{"compound": "Ag3AsS3 (silver thioarsenite)", "space_group": "R3c, No. 161", "system": "-3.6% (0001) biaxial strain", "method": "HSE06@PBE", "calculated bandgap [eV]": 1.7, "observed": "unstrained Ag3AsS3 (R3c): band gap 2.0 eV (approximate)"}
{"compound": "SiSn", "space_group": "P3m1", "method": "SCAN", "calculated bandgap [eV]": 0.6}
{"compound": "Sn3CuO4", "space_group": "P4mm, No. 99", "system": "-2.4% (100) biaxial strain", "method": "PBE+D3(BJ)", "calculated bandgap [eV]": 0.0}
{"compound": "HfSn4S10", "space_group": "P-3m1, No. 164", "method": "HSE06@PBE", "calculated bandgap [eV]": 1.9}
{"compound": "VCr2AlO6", "space_group": "R3", "system": "-1% biaxial strain in the (0001) plane", "method": "HSEsol", "remark": "not the ground state", "calculated bandgap [eV]": 3.1}
{"compound": "MnP-type NiSi", "space_group": "Pnma", "system": "at 3 GPa", "method": "DFT (PBE)", "calculated bandgap [eV]": 0.0, "observed": "NiSi (Pnma) at ambient pressure: band gap 0 eV (a metal, no gap)"}
{"compound": "CaRh2O4", "space_group": "Fd-3m, No. 227", "method": "HSE06@PBE", "calculated bandgap [eV]": 2.9}
{"compound": "Al2PAs", "space_group": "P-4m2", "system": "+4.5% shear strain between [100] and [001]", "method": "PBE0", "calculated bandgap [eV]": 2.5}
{"compound": "Nb2O5", "space_group": "P21/m", "method": "PBE+D2", "calculated bandgap [eV]": 2.7, "observed": "Nb2O5 (phase not stated): band gap 3.4 eV (n-type)"}
{"compound": "Ge9Si", "space_group": "R3m, No. 160", "system": "under biaxial strain of -1.5% in the (0001) plane, other dimensions fixed", "method": "PBE0", "remark": "doubtful: the k-mesh, or the interpolation on it, may be too coarse", "calculated bandgap [eV]": 1.5}
{"compound": "GaN (gallium(III) nitride)", "system": "-1.5% (11-20) biaxial strain", "method": "GW (G0W0 from PBE)", "calculated bandgap [eV]": 3.2, "observed": "unstrained GaN (P63mc): band gap 3.39 eV (300 K)"}
{"compound": "SrPbHf2O6", "space_group": "Amm2", "system": "-1.6% uniaxial strain along [010]", "method": "HSE06@PBE", "calculated bandgap [eV]": 4.6}
{"compound": "Mo2S3Se", "space_group": "P3m1, No. 156", "method": "HSE06@PBE", "calculated bandgap [eV]": 1.2, "observed": "Mo2S3Se (alloy, P63/mmc): optical gap 1.79 eV (1 layer, photoluminescence)"}
{"compound": "Pb2ZrTiO6 (PZT 50/50)", "space_group": "P4/mmm, No. 123", "system": "using the Ba2ZrTiO6 cell parameters", "method": "PBE0", "calculated bandgap [eV]": 3.6}
{"compound": "Na2ZnGe", "space_group": "Cmcm, No. 63", "system": "+3.6% [010]/[100] shear strain", "method": "r2SCAN meta-GGA", "calculated bandgap [eV]": 0.0}
{"compound": "GeSi7", "space_group": "R3m, No. 160", "system": "+0.8% (0001) biaxial strain", "method": "DFT (PBEsol)", "calculated bandgap [eV]": 0.4}